Simulation summary

| Crystal | Symmetry | System | Method | Remark | Result | experiment |
|---|---|---|---|---|---|---|
| Lu5N4 | R-3m | on the lattice of Sc5N4 | HSE06+D3(BJ) | - | theoretical bandgap 0.00 eV | - |
| BaCaPtSr2 | #123 | - | MACE-MPA-0 (machine-learned potential) | - | GH 11.97 GPa; Young's modulus E in the Hill approximation 30.70 GPa; elastic tensor component C11 49.28 GPa; elastic tensor component C12 10.14 GPa; elastic tensor component C13 13.29 GPa; elastic tensor component C33 39.76 GPa | - |
| Ni2Pt7 | #162 | - | HSE12s | - | theoretical bandgap 0.00 eV | - |
| boron nitride | #216 | - | r2SCAN+D3(BJ) | - | volume 5.8 Å³ per atom | volume = 5.91 Å³/atom (diffraction) |
| Ta3VW2 | #123 | - | WC | - | DOS near EF (about ±0.2 eV) 1.039 states/eV per atom | - |
| MgTe3Zn2 | #115 | - | DFT (PBEsol) | without LO-TO splitting | highest Γ-point phonon frequency 303 cm-1 | - |
| MnPtBr6 | R-3 | - | PBEsol+DMFT | - | maximum long-time d-shell magnetic moment in the paramagnetic phase 4.835 Bohr magnetons; largest equal-time local magnetic moment of any d shell 4.853 Bohr magnetons | - |
| Au4O3 | #141 | - | DFT (LDA) | - | theoretical bandgap 0.00 eV | - |
| CoGa2Se4 | #121 | +1.5% equibiaxial strain in (001), other strain components zero | hybrid DFT (HSE06) | - | average nearest-neighbor distance 2.448 Å; shortest bond length from Se to its first coordination sphere 2.446 Å; longest Se–X distance (X = first-shell neighbor) 2.461 Å | - |
| ordered Sr0.5Ca0.5O2 | #5 | - | DD-RSH-CAM | - | theoretical bandgap 7.64 eV | - |
| Pt6TaV | #65 | +2.4% biaxial strain parallel to (001) | hybrid DFT (HSE06) | - | frequency of the lowest Γ-point optical mode (negative values denote imaginary frequencies) 42.16 cm-1 | - |
| AgCNO | #63 | -0.8% biaxial strain parallel to (010) | MACE-MPA-0+D3(BJ) (machine-learned potential) | without LO-TO splitting | highest Γ-point phonon frequency 2040 cm-1 | - |
| Br6CuHfLi | #146 | under +1.5% shear between [1-100] and [0001] | r2SCAN+D3(BJ) | - | frequency of the lowest Γ-point optical mode (negative values denote imaginary frequencies) 49.32 cm-1 | - |
| ordered CdSe0.5Te0.5 | #122 | - | revTPSS | - | theoretical bandgap 0.76 eV | - |
| MoSeTe | #164 | - | optB88-vdW | - | DOS near EF (about ±0.2 eV) 0.466 states/eV per atom | - |
| Ga2S2Se | Cc | - | PET-OMat-S (machine-learned potential) | - | volume 24.4 Å³ per atom | - |